Formula & Symmetry & Case & Functional & Remark & Calculated direct gap E_g,dir [eV] & experiment \\
\hline
Bi₃SbTe₆ & Pm & - & HSE06@PBE & - & 0.493 & - \\
Si₃Ge₂C₃ & Fmm2 & (110) surface, 4.7 Å thin film & PBEsol & doubtful: the gap is so narrow that the bands may be crossed or inverted & 0.076 & - \\
Ga₂AlP₂As & P3m1 & - & PBE0@PBE & - & 2.904 & - \\
cesium chloride & Pm3̄m & (110) surface, 11.2 Å thin film & HSE06@PBE & - & 5.710 & bulk CsCl (CsCl type, Pm-3m): band gap = 8.3 eV (mostly low-temperature values) \\
GaP & - & (110) film, about 10 Å thick & PBE0@PBE & - & 3.026 & - \\
WMoSe₄ & Pmma & - & HSE06@PBE & - & 1.504 & WMoSe4 (alloy, P63/mmc): smallest direct gap = 1.56 eV (optical absorption at room temperature) \\
Y2HfGeO7 & Cm & (010) surface, 9.3 Å film & PBE & - & 3.801 & - \\
wurtzite aluminum phosphide & - & (112̄0) surface, 5.8 Å thin film & LDA & - & 1.455 & bulk AlP (F-43m): smallest direct gap = 3.62 eV (experimental value from Madelung's handbook) \\
TiGeO₄ & P4̄2₁m & - & HSE06 & - & 3.254 & - \\
SnGeTe2 & P4/mmm & (110) surface, 15.3 Å film & HSE06 & doubtful: the step to a band edge, which was taken from another method's bands, may not hold here & 0.283 & - \\
calcium carbide-II & C2/c & (010) surface, 4.1 Å thin film & r2SCAN & - & 3.914 & - \\
β-indium monoselenide & P6₃/mmc & 2D form, 2-layer stack & LDA & - & 0.972 & bulk InSe (P63/mmc): band gap = 1.34 eV (12 K, photoluminescence) \\
Ba₂PCl & R3̄m & (112̄0) surface, 4.6 Å thin film & HSE06@PBE & - & 1.875 & - \\
MoSeTe & P6₃mc & - & rev-vdW-DF2 & - & 1.240 & - \\
β-lutetium pyrosilicate & - & (110) surface, 15.9 Å thin film & PBE & - & 4.137 & bulk Lu2Si2O7 (C2/m): optical gap = 7.15 eV (10 K, exciton peak in synchrotron VUV luminescence excitation) \\
chalcopyrite CuGaSe2 & I-42d & (110) surface, 5.9 Å film & PBEsol & - & 0.906 & bulk CuGaSe2 (chalcopyrite, I-42d): band gap = 1.68 eV (300 K) \\